First-principles data

Crystal  Symmetry  System  Method  Result  measured
Zr2B2S  P-6m2  -  r2SCAN+rVV10  formation energy per atom -1.39 eV/atom  -
LuCuZnS3  R3m  -  r2SCAN, at 0 K, by one route  P_s 5.6 μC cm⁻²  -
Li5Hg3  R-3m  -  r2SCAN  solar absorptance of a flat surface 19 %; quasi-static Q_LSPR (−ε_1/ε_2) at 633 nm 1.40; R(633 nm) 78 %; visible light transmission (VLT) at 10 nm film thickness 30 %; polarised reflectance contrast ΔR at 633 nm 2 points; principal plasma energy ratio ħω_p,mid/ħω_p,max 1  -
LiLuTl2  I4/mmm  -  r2SCAN  mass density 10.47 g/cm³; energy above the convex hull of competing phases 12 meV atom⁻¹; cohesive energy E_c 2.84 eV/atom; total density of states (TDOS) at E_F 0.37 per eV per atom  -
BaGe2Se5  Fd-3m  -  r2SCAN+rVV10 with independent particles and HSE06's gap, at 589 nm  birefringence at 589 nm (if below the direct band gap) 0.000  -
PbMgF4  Cmc21  -  r2SCAN  calculated electronic band gap 5.45 eV  -
orthorhombic NaTaO3  Pnma  -  HSE06  calculated smallest direct gap 4.21 eV; calculated energy gap including spin-orbit interaction 4.11 eV  band gap = 4.0 eV (perovskite, powder, solid-state synthesis at 850 °C), band gap = 4.0 eV (perovskite, powder, diffuse reflectance)
K2BiCuCl6  R3  -  r2SCAN  optical dielectric constant 3.36  -
Na2CaTeI2  I4/mmm  -  r2SCAN+rVV10  mass density 4.01 g/cm³; cohesive energy E_c 3.24 eV/atom  -
alpha-divanadium pentoxide  -  -  r2SCAN  net spin moment 0.00 Bohr magnetons per atom  -
Na2MgSnS4  I-4  -  DD-r2SCANH with spin-orbit coupling  DD-r²SCANH E_g(min. direct) − E_g(fundamental) 0.00 eV  -
KNbS2  P63/mmc  -  r2SCAN+rVV10  formation energy per atom -1.42 eV/atom  -
Hg3In2Se5I2  P1  -  r2SCAN+rVV10  formation energy per atom -0.45 eV/atom  -
LiPbCl3  Cmcm  -  PBEsol  net spin moment 0.00 Bohr magnetons per atom  -
KGaSe2  I4/mcm  -  r2SCAN+rVV10  mass density 4.33 g/cm³; cohesive energy E_c 3.45 eV/atom  -
ThCuBiO  P4/nmm  -  r2SCAN  mass density 10.96 g/cm³; energy above the convex hull of competing phases 128 meV atom⁻¹; cohesive energy E_c 5.44 eV/atom; total density of states (TDOS) at E_F 0.04 per eV per atom  -
TlSbS2 (thallium antimony disulfide)  P21/m  -  r2SCAN+rVV10  net spin moment 0.00 Bohr magnetons per atom  -
Tl2Te3 (dithallium tritelluride)  C2/c  -  r2SCAN, of the electrons alone, at long wavelengths  birefringence δ 0.702; refractive index 4.230  -
CuBe2BS4  I-4  compare: mixture  LDA against the same mixture  energy above the competing phase assemblage in the local-density approximation 34 meV atom⁻¹  -
SrWO2N  Pmma  -  r2SCAN, from the optical spectrum  Drude plasma frequency 4.38 eV  -
NaLiW2N2F8  P-4m2  -  PBE  net spin moment 0.00 Bohr magnetons per atom  -
TiPd5  Cmmm  -  r2SCAN  solar absorptance of a flat surface 35 %; quasi-static Q_LSPR (−ε_1/ε_2) at 633 nm 0.12; R(633 nm) 67 %; visible light transmission (VLT) at 10 nm film thickness 11 %; polarised reflectance contrast ΔR at 633 nm 2 points; principal plasma energy ratio ħω_p,mid/ħω_p,max 0.96  -
Li3Al2Nb3O12  R-3  -  r2SCAN  mass density 4.57 g/cm³; energy above the convex hull of competing phases 56 meV atom⁻¹; cohesive energy E_c 6.14 eV/atom  -
Na2Tl2P2S6  C2/m  -  HSE06  calculated electronic band gap 2.49 eV  -
Cs2SbO2(PO4)  Cmcm  -  r2SCAN  volume 18.5 Å^3/atom  -
rock-salt muriate of potash  -  -  r2SCAN+rVV10  r2SCAN BTE lattice thermal conductivity along c at room temperature 6.90 W/(m K)  thermal conductivity = 6.7 W/(m K) (295 K, experimental value quoted from Sirdeshmukh's Alkali Halides handbook)
BaPd2Ge2  I4/mmm  wavelength: 633, thickness: 10  PBEsol  minimum principal-axis plasma energy ħω_p,min 4.53 eV; principal plasma energy ratio ħω_p,mid/ħω_p,max 1; R(633 nm) 57 %; quasi-static Q_LSPR (−ε_1/ε_2) at 633 nm 0.36; L* 78; red–green coordinate a* -1  -
MoB (molybdenum monoboride)  I41/amd  -  r2SCAN  volume 10.3 Å^3/atom  volume = 10.23 Å³/atom (diffraction)
ScTiN2  R-3m  -  anisotropic Eliashberg theory in r2SCAN  Tc within anisotropic Migdal-Eliashberg theory at the r2SCAN level 2.1 K  -
CsNb(AsO4)2  C2/m  -  r2SCAN+rVV10  mass density 4.05 g/cm³; energy above the convex hull of competing phases 17 meV atom⁻¹; cohesive energy E_c 5.01 eV/atom  -
HgAsO3  P-31m  -  HSE06  optical dielectric constant 3.87; wavenumber of the lowest optical phonon at the Γ point 29 1/cm; highest zone-centre vibrational frequency including the LO shift 782 1/cm  -
In(SH)S  Pmn21  -  r2SCAN  ion-clamped dielectric constant (r²SCAN) 5.50  -